Task: estimate the PBE result for AgPd (P3m1) (biaxially strained by +1.2% in the (11-20) plane).
Answer: mean atomic volume 16.7 Å3/atom

Task: estimate the PBE result for ReMoO<sub>6</sub> (P6/mmm).
Answer: E<sub>f</sub> -1.75 eV per atom

Q: What does PET-OMAD-S (machine-learned potential) give for ScAlN2 (P-3m1) (+0.75% biaxial strain in the (0001) plane)?
A: The mean atomic volume is 9.8 Å3/atom.

Q: What does PBE give for TiO<sub>2</sub> (P6<sub>4</sub>22) (biaxially strained by -3% in the (0001) plane)?
A: The theoretical min. direct gap is 3.589 eV.
As measured, unstrained TiO2 (anatase, I41/amd) has a smallest direct gap of 3.5 eV.

Q: What does HSE06@PBE give for Li2TaNbO6 (R3) (+1.12% shear strain between [11-20] and [0001])?
A: The theoretical electronic band gap is 5.44 eV.

Q: What does PBE give for RhCo (R-3m)?
A: The E<sub>f</sub> is 0.07 eV per atom.

Q: What does PW91 give for ferroelectric orthorhombic HfO<sub>2</sub>?
A: The theoretical min. direct gap is 4.643 eV.
As measured, HfO2 (monoclinic, P21/c) has a smallest direct gap of 5.61 eV (powder, 300 K, diffuse reflectance).

Task: estimate the PBE+U result for EuFe<sub>6</sub>Ge<sub>4</sub>Si<sub>2</sub> (Cmcm).
Answer: largest on-site spin moment 6.710 Bohr magnetons

Q: What does PBE+D3(BJ)+U give for ordered ZnSe<sub>0.75</sub>S<sub>0.25</sub> (P-43m)?
A: The mean atomic volume is 21.4 Å3/atom.

Task: estimate the PBEsol+U result for ZnIn2Se4 (Aem2) (remark: doubtful: it includes the strain energy of another functional's geometry).
Answer: configurational energy (I-4 ordering taken as zero) 9.061 meV atom⁻¹

Task: estimate the r2SCAN result for SnSi5C2 (Cm).
Answer: lattice parameter a 12.05 Å, unit-cell parameter b 3.555 Å, c-axis length 6.197 Å, theoretical density 3.595 g/cm³, nearest-neighbor distance averaged over all atoms 2.043 Å and conventional-cell β 99.71 deg

Task: estimate the TASK result for K2CuSb (Cmcm).
Answer: theoretical electronic band gap 1.87 eV

Q: What does PBEsol give for MnFeNi<sub>2</sub> (C2/m) (under uniaxial strain of +1% in the [100] direction) (remark: not the ground state)?
A: The magnetization M is 1.38 μB per atom.

Q: What does PET-OMat-S (machine-learned potential) give for CuGaSSe (P3m1) (biaxially strained by +0.5% in the (11-20) plane)?
A: The mean atomic volume is 21.4 Å3/atom.

Q: What does PBE give for B2 AlRu (Pm-3m)?
A: The K<sub>0</sub> is 203 GPa.
When it is measured, the bulk modulus is 208 GPa.

Task: estimate the PBEsol result for Gd<sub>2</sub>O<sub>2</sub>Se (P-3m1) (under uniaxial strain of +0.75% in the [0001] direction).
Answer: magnetization M 2.80 μB per atom